{"formula": "tetragonal ScZr2C3", "sg": "I4/mmm, no. 139", "case": "biaxial ε∥ = +4.5%, (110) plane", "xc": "revTPSS", "density of states within about 0.2 eV of the Fermi level [states/eV per atom]": 0.331}
{"formula": "PbSrRu2O6", "sg": "P4mm", "case": "on the lattice of PbSrSn2O6", "xc": "r2SCAN", "density of states within about 0.2 eV of the Fermi level [states/eV per atom]": 0.341, "spin polarisation near the Fermi level [%]": -67.62, "largest spin moment on one atom [μB]": 1.210}
{"formula": "tetragonal Ni2CoPtAl4", "sg": "P4/mmm, no. 123", "xc": "r²SCAN+rVV10", "density of states within about 0.2 eV of the Fermi level [states/eV per atom]": 0.444}
{"formula": "hexagonal GdCo3B2", "sg": "P6/mmm, no. 191", "case": "uniaxially strained by +3% along [0001]", "xc": "PBEsol", "density of states within about 0.2 eV of the Fermi level [states/eV per atom]": 0.617, "spin polarisation near the Fermi level [%]": 3.49, "largest spin moment on one atom [μB]": 6.792, "uniaxial stress, positive in tension [GPa]": 6.147}
{"formula": "Pd5SiSn", "sg": "R3m", "case": "at 12 GPa", "xc": "PBEsol", "density of states within about 0.2 eV of the Fermi level [states/eV per atom]": 0.365}
{"formula": "fcc cobalt", "case": "uniaxially strained by -0.5% along [110]", "observed": "Co (cubic close-packed (fcc), nanocrystalline, Fm-3m): ordered moment = 1.8 μB (film, 21.6 nm, for Co, 300 K, SQUID magnetometry)", "xc": "PW91", "density of states within about 0.2 eV of the Fermi level [states/eV per atom]": 1.125, "mean Fermi velocity [10⁵ m/s]": 3.792, "spin polarisation near the Fermi level [%]": -73.60, "largest spin moment on one atom [μB]": 1.669}
{"formula": "orthorhombic Ni2CuIn", "sg": "Amm2, no. 38", "xc": "PBEsol", "density of states within about 0.2 eV of the Fermi level [states/eV per atom]": 0.466}
{"formula": "hexagonal CoCuSn", "sg": "P63/mmc, no. 194", "xc": "PW91", "density of states within about 0.2 eV of the Fermi level [states/eV per atom]": 0.686}
{"formula": "rhombohedral WHfCN", "sg": "R3m, no. 160", "xc": "PBE", "density of states within about 0.2 eV of the Fermi level [states/eV per atom]": 0.301, "mean Fermi velocity [10⁵ m/s]": 6.680}
{"formula": "monoclinic Rh2NiCu2Al5", "sg": "C2/m, no. 12", "case": "uniaxially strained by +1.6% along [010]", "xc": "LAK", "density of states within about 0.2 eV of the Fermi level [states/eV per atom]": 0.291}
{"formula": "hexagonal YZr", "sg": "P-6m2, no. 187", "xc": "PBE", "density of states within about 0.2 eV of the Fermi level [states/eV per atom]": 1.495, "mean Fermi velocity [10⁵ m/s]": 2.547}
{"formula": "rhombohedral TaWB2", "sg": "R-3m, no. 166", "case": "at the lattice parameters of TaWC2", "xc": "PBEsol", "density of states within about 0.2 eV of the Fermi level [states/eV per atom]": 0.323, "mean Fermi velocity [10⁵ m/s]": 5.418}
{"formula": "MnPtTe2", "sg": "Pmma", "case": "+1% uniaxial strain along [100]", "xc": "PBEsol", "density of states within about 0.2 eV of the Fermi level [states/eV per atom]": 0.683, "spin polarisation near the Fermi level [%]": -18.57, "largest spin moment on one atom [μB]": 3.182, "energy relative to the unstrained cell [meV/atom]": 0.562, "uniaxial stress, positive in tension [GPa]": 1.038}
{"formula": "O3-LiMoO2", "xc": "r2SCAN", "density of states within about 0.2 eV of the Fermi level [states/eV per atom]": 0.244, "mean Fermi velocity [10⁵ m/s]": 6.821}
{"formula": "MgAg2", "sg": "Immm", "xc": "r2SCAN", "density of states within about 0.2 eV of the Fermi level [states/eV per atom]": 0.289, "mean Fermi velocity [10⁵ m/s]": 12.85}
{"formula": "tetragonal PtPdGa2", "sg": "P4/mmm, no. 123", "case": "at the lattice parameters of PtNiGa2", "xc": "PBE", "density of states within about 0.2 eV of the Fermi level [states/eV per atom]": 0.340, "mean Fermi velocity [10⁵ m/s]": 8.353}